compound; symmetry; system; functional; volume [Å³/atom]; experimental value
monoclinic Na3SbO4; No. 13; -; r²SCAN; 12; volume = 12.21 Å³/atom (diffraction)
L21 Ru2MnGe; -; -; r²SCAN; 13; -
orthorhombic Ti6Re2Os3Hg5; No. 47; -; r2SCAN+rVV10; 18; -
tetragonal AcCuSb2; No. 139; -; PBEsol; 26; -
orthorhombic TiSn3O8; No. 25; -; r²SCAN; 12; -
trigonal Sr2SbAs3O12; No. 162; -; HSE06; 13; -
rhombohedral Sr3V2O8; No. 148; -; r²SCAN; 14; Sr3V2O8 (R-3m): volume = 14.10 Å³/atom (diffraction)
tetragonal SrAcAlTiO6; No. 129; -; r²SCAN; 12; -
Ta6V8Ge3C10As3; Pm; -; r²SCAN; 12; -
LiMnO4; Cmcm; -; r²SCAN; 12; volume = 12.27 Å³/atom (diffraction)
hexagonal Rb2Y3BO4N2; No. 194; -; r²SCAN; 16; -
orthorhombic InGaS3; No. 36; -; rev-vdW-DF2; 23; -
monoclinic Zr4N5; No. 12; -; r²SCAN; 13; -
InGa6TcSi8O28; P1; -; r²SCAN; 11; -
monoclinic W3SeS5; No. 9; -; r2SCAN+rVV10; 19; -
rhombohedral Ca3Pb4S7; No. 146; -; r2SCAN+rVV10; 25; -
chalcopyrite BeSiAs2; I-42d; -; HSE06+D3; 18; -
orthorhombic ZnAuF7; No. 51; -; r2SCAN+rVV10; 14; -
Ta2Te2O11; P-1; -; r²SCAN; 13; -
TlVO2F2; Cmcm; -; r2SCAN+rVV10; 17; -
Sr20Ag33; Immm; -; r2SCAN+rVV10; 27; -
tetragonal Ti2Bi; No. 139; spin-unpolarized; r2SCAN+rVV10; 20; -
monoclinic Cu2In2SiS6; No. 9; -; HSE06; 21; -
monoclinic Fe5Rh2Pd3; No. 12; -; r²SCAN; 14; -
monoclinic Al2SiO5; No. 15; -; r²SCAN; 8; Al2SiO5 (P-1): volume = 9.17 Å³/atom (diffraction)
Co2TaAl; Fm-3m; no spin; r²SCAN; 13; -
monoclinic Sn(BF4)F; No. 4; -; r2SCAN+rVV10; 13; -
tetragonal Ru4Ta5O18; No. 136; -; r²SCAN; 11; -
orthorhombic NbRh4Zn5; No. 65; -; r²SCAN; 14; -
tetragonal Mn4Co4Rh4SnSb3; No. 99; -; r²SCAN; 14; -
triclinic S2O5; No. 1; -; HSEsol; 16; -
rhombohedral BeSnO3; No. 167; -; r²SCAN; 10; -